DFT (PBEsol) gives LaPd₂Al₃ in #191 a density of 6.577 g/cm³, a mean distance to the nearest neighbour of 2.721 Å, a lattice constant a of 5.469 Å, a lattice constant c of 4.217 Å and a mean distance from the Al site to its 8 nearest neighbours of 2.684 Å. In the lab, it shows a = 5.508, c = 4.227 Å (diffraction).

DFT (PBE) predicts that K₂Li₂GeSe₄ in #70 has a density of 3.229 g/cm³, a mean distance to the nearest neighbour of 2.643 Å, a lattice constant a of 6.655 Å, a lattice constant b of 13.85 Å, a lattice constant c of 21.45 Å and a mean distance from the Li site to its 2 nearest neighbours of 2.538 Å.

DFT (PBEsol) predicts that Zn₃Ga₂O₆ in #160 has a density of 5.857 g/cm³, a mean distance to the nearest neighbour of 1.953 Å, a lattice constant a of 3.195 Å, a lattice constant c of 41.53 Å and a mean distance from the Ga site to its first shell of neighbours of 1.999 Å.

DFT (PBEsol) gives LaRh₂Ge₂ in #139 a density of 8.945 g/cm³, a mean distance to the nearest neighbour of 2.606 Å, a lattice constant a of 4.151 Å, a lattice constant c of 10.56 Å and a mean distance from the Rh site to its 4 nearest neighbours of 2.451 Å. Experiment gives it a = 4.184, c = 10.541 Å (CeAl2Ga2 type).

DFT (PBE) predicts that TlLuO₂ in #166 has a density of 10.24 g/cm³, a mean distance to the nearest neighbour of 2.437 Å, a lattice constant a of 3.437 Å, a lattice constant c of 19.56 Å and a mean distance from the Tl site to its 6 nearest neighbours of 2.927 Å.

DFT (PBEsol) predicts that TaN in P63/mmc has a density of 15.23 g/cm³, a mean distance to the nearest neighbour of 2.222 Å, a lattice constant a of 2.892 Å, a lattice constant c of 5.866 Å and a mean distance from the Ta site to its 6 nearest neighbours of 2.222 Å. Experiment gives it a = 3.048, c = 4.918 Å (diffraction). Experiment gives TaN (hexagonal, P-62m) a density of 14.1 g/cm³ (directly measured, not X-ray density).

DFT (PBEsol) gives zinc-blende copper(I) chloride in #216 (+2% uniaxial strain along [001]) a density of 4.422 g/cm³, a mean distance to the nearest neighbour of 2.294 Å, a shortest distance from Cl to its first shell of neighbours of 2.294 Å, a longest distance from Cl to its first shell of neighbours of 2.294 Å and a mean transverse strain of -0.913 %. Measurements on unstrained CuCl (cubic, F-43m) find a density of 4.14 g/cm³ (298 K).

DFT (PBE) gives Zn₅MnSe₂Te₄ in #8 a density of 5.235 g/cm³, a mean distance to the nearest neighbour of 2.562 Å, a lattice constant a of 7.396 Å, a lattice constant b of 12.80 Å, a lattice constant c of 7.038 Å and a β of the conventional cell of 90.15 °.

DFT (r2SCAN) gives ordered Mg₀.₅Cd₀.₅Ge₀.₅Si₀.₅O₃ in #146 a density of 5.505 g/cm³, a mean distance to the nearest neighbour of 1.872 Å, a lattice constant a of 4.949 Å, a lattice constant c of 14.23 Å and a mean distance from the Mg site to its 3 nearest neighbours of 2.043 Å.

DFT (PBE) predicts that InSc₂BN₄ in #119 has a density of 5.033 g/cm³, a mean distance to the nearest neighbour of 1.861 Å, a lattice constant a of 4.737 Å, a lattice constant c of 7.985 Å and a mean distance from the B site to its 6 nearest neighbours of 2.089 Å.

DFT (PBE) predicts that GaAl6As6P in R3m has a density of 3.647 g/cm³, a mean distance to the nearest neighbour of 2.460 Å, a lattice constant a of 4.031 Å, a lattice constant c of 69.14 Å and a mean distance from the P site to its 4 nearest neighbours of 2.427 Å.

DFT (PBE) predicts that MgZnAl4O8 in F-43m (+0.75% biaxial strain in the (001) plane) has a density of 3.937 g/cm³, a mean distance to the nearest neighbour of 1.935 Å, a shortest distance from O to its first shell of neighbours of 1.926 Å, a longest distance from O to its first shell of neighbours of 1.978 Å and a strain normal to the (001) plane of -0.819 %.

DFT (PBE) predicts that CaSnO₂Se in #38 has a density of 4.936 g/cm³, a mean distance to the nearest neighbour of 2.353 Å, a lattice constant a of 5.342 Å, a lattice constant b of 5.850 Å, a lattice constant c of 5.808 Å and a mean distance from the Sn site to its 2 nearest neighbours of 2.064 Å.

DFT (PBE) predicts that Ni₂GeNb in #59 has a density of 8.630 g/cm³, a mean distance to the nearest neighbour of 2.504 Å, a lattice constant a of 3.994 Å, a lattice constant b of 5.148 Å, a lattice constant c of 5.296 Å and a mean distance from the Nb site to its 6 nearest neighbours of 2.680 Å.

DFT (PBE) predicts that Fe₄BiP in #99 has a density of 8.901 g/cm³, a mean distance to the nearest neighbour of 2.350 Å, a lattice constant a of 3.704 Å, a lattice constant c of 6.300 Å and a mean distance from the Bi site to its 9 nearest neighbours of 2.717 Å.

DFT (r2SCAN) predicts that palladium(II) selenide in #216 has a density of 6.828 g/cm³, a mean distance to the nearest neighbour of 2.446 Å, a lattice constant a of 5.650 Å and a shortest distance from Pd to another atom of 2.446 Å. As measured, PdSe (P42/m) has a density of 7.8 g/cm³.

DFT (PBE) predicts that ordered Hf₀.₇₅Ti₀.₂₅O₂ in #121 has a density of 8.802 g/cm³, a mean distance to the nearest neighbour of 1.984 Å, a lattice constant a of 5.050 Å, a lattice constant c of 10.52 Å and a mean distance from the Ti site to its 4 nearest neighbours of 1.860 Å.

DFT (PBEsol) predicts that LiLaVAs₂ in #47 (spins alternating (001) planes) has a density of 6.050 g/cm³ and a mean distance to the nearest neighbour of 2.663 Å.

DFT (PBE) gives ordered Sn₀.₂₅Si₀.₇₅O₂ in #44 a density of 4.986 g/cm³, a mean distance to the nearest neighbour of 1.803 Å, a lattice constant a of 6.242 Å, a lattice constant b of 6.260 Å and a lattice constant c of 11.28 Å.

DFT (r2SCAN) gives ordered InP₀.₅As₀.₅ in #216 a density of 5.142 g/cm³, a mean distance to the nearest neighbour of 2.585 Å and a lattice constant a of 12.01 Å.

DFT (PBEsol) gives NdAuCd in #194 a density of 11.14 g/cm³, a mean distance to the nearest neighbour of 2.959 Å, a lattice constant a of 4.867 Å, a lattice constant c of 6.596 Å and a mean distance from the Cd site to its 3 nearest neighbours of 2.810 Å.

rev-vdW-DF2 gives PbSnS₂ in #160 a density of 5.123 g/cm³, a mean distance to the nearest neighbour of 2.649 Å, a lattice constant a of 3.828 Å, a lattice constant c of 29.89 Å and a mean distance from the Pb site to its 3 nearest neighbours of 2.674 Å. In experiments on PbSnS2 (teallite, Pnma), the density is 6.36 g/cm³ (measured specific gravity).

DFT (PBEsol) gives GeZr₂TiO₈ in #21 a density of 4.741 g/cm³, a mean distance to the nearest neighbour of 1.945 Å, a lattice constant a of 5.451 Å, a lattice constant b of 10.16 Å, a lattice constant c of 5.451 Å and a mean distance from the Ge site to its 6 nearest neighbours of 1.928 Å.

DFT (PBEsol) predicts that cobalt(II) selenide in #194 has a density of 8.181 g/cm³, a mean distance to the nearest neighbour of 2.418 Å, a lattice constant a of 3.555 Å, a lattice constant c of 5.115 Å and a mean distance from the Co site to its 6 nearest neighbours of 2.418 Å. Experimentally, it has a density of 7.65 g/cm³ (hexagonal, 298 K) and a = 3.621, c = 5.289 Å (NiAs type).

DFT (PBE) gives Hf₃SnO₈ in #38 a density of 9.461 g/cm³, a mean distance to the nearest neighbour of 2.049 Å, a lattice constant a of 3.573 Å, a lattice constant b of 7.235 Å, a lattice constant c of 10.62 Å and a mean distance from the Sn site to its 4 nearest neighbours of 2.065 Å.

DFT (PBE) predicts that Li5Nb4O8 in F-43m has a density of 5.461 g/cm³.

DFT (PBEsol) predicts that La₂FeAlO₆ in #123 has a density of 6.981 g/cm³, a mean distance to the nearest neighbour of 2.041 Å, a lattice constant a of 3.777 Å, a lattice constant c of 7.614 Å and a mean distance from the Fe site to its 6 nearest neighbours of 1.903 Å.

DFT (PBE) gives spinel cadmium chromium selenide a density of 5.511 g/cm³, a mean distance to the nearest neighbour of 2.571 Å, a lattice constant a of 10.87 Å and a mean distance from the Cd site to its 4 nearest neighbours of 2.648 Å. When it is measured, the density is 5.68 g/cm³ (spinel) and a = 10.733 Å (single crystal, single-crystal X-ray diffraction).

DFT (PBE) predicts that LiPd in P-6m2 has a density of 6.683 g/cm³, a mean distance to the nearest neighbour of 2.632 Å, a lattice constant a of 2.797 Å, a lattice constant c of 4.158 Å and a mean distance from the Pd site to its 12 nearest neighbours of 2.715 Å. When it is measured, a = 2.767, c = 4.149 Å (diffraction).

rev-vdW-DF2 predicts that zirconium tetraiodide in #215 (+2% biaxial strain in the (001) plane) has a density of 4.176 g/cm³, a mean distance to the nearest neighbour of 2.693 Å, a shortest distance from Zr to its first shell of neighbours of 2.693 Å and a longest distance from Zr to its first shell of neighbours of 2.693 Å. When unstrained ZrI4 (phase not stated) is measured, the density is 4.793 g/cm³.

DFT (PBEsol) gives ordered TaSe₀.₅S₀.₅ in #187 a density of 12.23 g/cm³, a mean distance to the nearest neighbour of 2.518 Å, a lattice constant a of 3.280 Å, a lattice constant c of 6.894 Å and a mean distance from the Ta site to its 6 nearest neighbours of 2.562 Å.

DFT (PBEsol) gives WMn₃Zn₄ in #123 a density of 9.543 g/cm³, a mean distance to the nearest neighbour of 2.553 Å, a lattice constant a of 6.190 Å, a lattice constant c of 2.771 Å and a mean distance from the W site to its 8 nearest neighbours of 2.667 Å.